We ran MACE-MPA-0 (machine-learned potential) on CSi5 (C2/m) and found that its B_0 is 76 GPa.

We ran PBE+D3 on In2Ga2AsP3 (Pm) and found that its formation enthalpy is -0.33 eV/atom.

We ran LDA on fcc Ni and found that its V/N is 10.0 Å^3/atom. In the lab, it shows a volume of 10.94 Å³/atom (293 K, diffraction).

When ZrO2 (P42/nmc) is calculated with MS2 (remark: doubtful: it includes the strain energy of another functional's geometry), the formation enthalpy is -3.64 eV/atom. Experiment gives ZrO2 (P21/c) a formation enthalpy of -1097 kJ/mol, or -3.791 eV/atom (298 K, NIST-JANAF thermochemical tables).

We ran LDA on a sheet of 3R-WS2 (R3m) (3 layers) and found that its cleavage energy E_cl is 0.19 J m⁻².

When L12-ordered NiPd3 is calculated with PET-OMat-S (machine-learned potential), the formation enthalpy is 0.02 eV/atom.

When Ga substituting for Ge in LaPd2Ge2 (I4/mmm) (25% Ga) is calculated with r²SCAN, the unit cell dimension a is 4.403 Å, the lattice constant c is 10.08 Å, the average distance from the dopant site to its 5 nearest neighbors is 2.537 Å and the ΔV_atom/V_atom is 0.363 %.

When the Mo3Sn(0001) surface (P63/mmc) (7.0 Å thick film) is calculated with PET-OMat-S (machine-learned potential), the surface energy σ is 1.57 J m⁻².

We ran GGA-PBEsol on the PtNiGeSi(010) surface (P21/m) (5.3 Å thick film) and found that its mean density of states in a window of roughly ±0.2 eV centred on E_F is 0.502 states/eV per atom.

When the (110) surface of zinc-blende InSb (F-43m) (6.8 Å film) is calculated with RPBE (remark: doubtful: it includes the strain energy of another functional's geometry), the surface energy σ is 0.30 J m⁻².

We ran HSE on the zincblende CdO(110) surface (3.6 Å thick film) and found that its calculated E_gap is 2.23 eV. Experimentally, bulk CdO (Fm-3m) has an optical gap of 2.5 eV.

When the (001) surface of Co2Al5 (C2/m) (5.9 Å film) is calculated with LDA, the electron work function is 4.44 eV.